Simulation summary

formula; symmetry; case; experimental value; method; volume [Å³ per atom]
YPd2Zn; Fm-3m; -; -; r2SCAN-L; 18.0
tungsten(VI) oxide; P-421m; -; WO3 (P21/c): volume = 13.24 Å³/atom (diffraction); DFT-HSE06; 13.9
Ba2HfZrO6; Fm-3m; -2% biaxial strain in the (001) plane; -; DFT-PBEsol; 14.0
Sc2Pd4ZnGa; P4/mmm; -; -; DFT-PBEsol; 15.5
W3Te; Pm-3n; -; -; MS-PBEl; 16.8
SnSi2Ge3; P3m1; -; -; optB88-vdW; 24.7
MgZnTe2; I-42d; -1% biaxial strain in the (110) plane; -; PET-OMAD-S (machine-learned potential); 30.3
B19 VPt; Pmma; -; VPt (P4/mmm): volume = 14.08 Å³/atom (diffraction); PET-OMAD-S (machine-learned potential); 13.8